Calculated properties

At the rev-vdW-DF2 level, AsBrGa₂ [R3m] ((0001) biaxial strain, ε = -0.5%) shows a volume of 28 Å³/atom. According to PBEsol, CaSbBr [Fdd2] has a volume of 30 Å³/atom. At the PBEsol level, SrAl$_2$HfO$_6$ [R32] (at 12 GPa) shows a volume of 10 Å³/atom. According to PBEsol, ordered Hf$_{0.4}$Zr$_{0.6}$C [R-3m] (-0.5% uniaxial strain along [1-100]) has a volume of 12 Å³/atom. At the TPSS level, Zn2HgS2Se [P3m1] shows a volume of 23 Å³/atom. According to PBEsol, Ti$_2$N$_2$O [Cc] has a volume of 10 Å³/atom. When Bi (R-3m) is measured, the volume is 35.07 Å³/atom (78 K, diffraction). At the PBE level, simple cubic bismuth shows a volume of 35 Å³/atom. According to PBEsol, TaNiSi$_2$ [P4/mmm] has a volume of 13 Å³/atom.